Simulation summary

Q: What does r2SCAN+D3(BJ) give for rock-salt LaN in Fm-3m?
A: The volume per atom is 18.4 Å^3/atom.
Measurements on it find a volume of 18.30 Å³/atom (diffraction).

Q: What does GGA-PBEsol give for Hf2ZrSiO8 in Pmm2?
A: The volume per atom is 10.4 Å^3/atom.

Task: estimate the r²SCAN result for LuOH in Fddd (at 9 GPa).
Answer: volume per atom 12.2 Å^3/atom

Q: What does GGA-PBEsol give for PbTi2HfO6 in P4/mmm?
A: The volume per atom is 11.5 Å^3/atom.

Q: What does PET-MAD-S 1.6 (machine-learned potential) give for Mg4SiGe in R-3m?
A: The volume per atom is 21.3 Å^3/atom.

Task: estimate the GGA-PBEsol result for Cr₂Tl in I4/mmm, no. 139.
Answer: volume per atom 14.6 Å^3/atom

Task: estimate the GGA-PBE result for Pb2HfTiO6 in I4/m (-0.75% biaxial strain in the (001) plane).
Answer: volume per atom 13.2 Å^3/atom

Q: What does rigid-ion Morse (force field) give for GeSi2O6 in C2 (+2% uniaxial strain along [001])?
A: The volume per atom is 14.0 Å^3/atom.